PET-OMAD-S (machine-learned potential) run on PdNb2S6 [C2/m] (remark: doubtful: it includes the strain energy of another functional's geometry) finished: E_f = -0.90 eV atom⁻¹
PET-MAD-S 1.6 (machine-learned potential) run on GeSi4C [Cm, monoclinic] finished: E_f = 0.19 eV atom⁻¹
PBE+D3(BJ) run on BiSbSe3 [R3m, rhombohedral], two-dimensional crystal, 1 layer finished: E_f = -0.26 eV atom⁻¹
PET-MAD-S 1.6 (machine-learned potential) run on MgPb [R-3m] (remark: doubtful: it relaxed to a cell whose proportions differ from the given one's by over 8%) finished: E_f = -0.08 eV atom⁻¹
WC run on GeSiO4 [P21/c, monoclinic] (remark: doubtful: it includes the strain energy of another functional's geometry) finished: E_f = -2.14 eV atom⁻¹
r2SCAN run on Na6AuAgO4 [Cmmm] finished: E_f = -1.16 eV atom⁻¹
PBEsol run on hafnium titanate (HfTiO4) [P2/c, monoclinic] (remark: doubtful: it includes the strain energy of another functional's geometry) finished: E_f = -3.29 eV atom⁻¹ [experiment: HfTiO4 (orthorhombic alpha-PbO2 type, disordered, Pbcn): formation enthalpy = -2034 kJ/mol (powder, 298 K, oxide-melt solution calorimetry with tabulated oxide enthalpies)]
PW91 run on ZnSiN2 [R3m] (remark: doubtful: it includes the strain energy of another functional's geometry) finished: E_f = -0.44 eV atom⁻¹